Calculated properties

crystal & space group & method & formation energy [eV/atom] & measured \\
\hline
triclinic Pb₃Cs₄P₄S₁₅ & P1 & r2SCAN & -0.8 & - \\
orthorhombic InLaBa₂Se₃S₂ & Cmc2₁ & PBE & -1.7 & - \\
MnAs2O7 & C2 & r²SCAN+U & -1.5 & - \\
tetragonal BiNi₉ & I4/mmm & r2SCAN & 0.0 & - \\
trigonal Bi₂Au₃Na₂Cs & P3̄m1 & r²SCAN+rVV10 & -0.3 & - \\
Sr2NiO2Br2 & I4/mmm & r²SCAN+U+rVV10 & -2.3 & - \\
rhombohedral Cu₄CaAs₂ & R3̄m & r²SCAN+rVV10 & -0.4 & - \\
orthorhombic HfCuRbS₃ & Cmcm & PBE & -1.3 & - \\
orthorhombic CdHgAsBr & Pmma & r²SCAN+D4 & -0.4 & - \\
eta-Ta2N3 & Pnma & r2SCAN & -1.2 & - \\
tetragonal InY₂As & I4₁/amd & r2SCAN & -1.0 & - \\
orthorhombic PdCs₂P₂ & Cmcm & r²SCAN+rVV10 & -0.7 & - \\
ScOsZn & Cmcm & r2SCAN & -0.4 & - \\
monoclinic Ni₃TeO₆ & Cc & r²SCAN+U & -1.2 & Ni3TeO6 (R3): formation enthalpy -1265 kJ/mol (powder, 298 K, transpiration vapour pressure) \\
cubic AlCuNiLi & F4̄3m & r2SCAN & -0.3 & - \\
Mg3Fe3O8 & C2/m & r²SCAN+U & -2.2 & - \\
orthorhombic V₃BC & Cmcm & r2SCAN & -0.7 & - \\
trigonal FeCdLiF₆ & P3̄1c & r²SCAN+U & -2.7 & - \\
cubic PbCdYb₂ & Fm3̄m & r2SCAN & -0.6 & - \\
TaMnCo2 & P3m1 & r2SCAN & -0.1 & - \\
Cs2Hg3S4 & Ibam & PBE & -0.6 & - \\
tetragonal RuLi₂Cs₄P₄ & P4̄2m & r2SCAN & -0.5 & - \\
BaPa2O6 & P-31m & r2SCAN & -3.7 & - \\
triclinic ScSrCl₅ & P1̄ & r2SCAN & -2.6 & - \\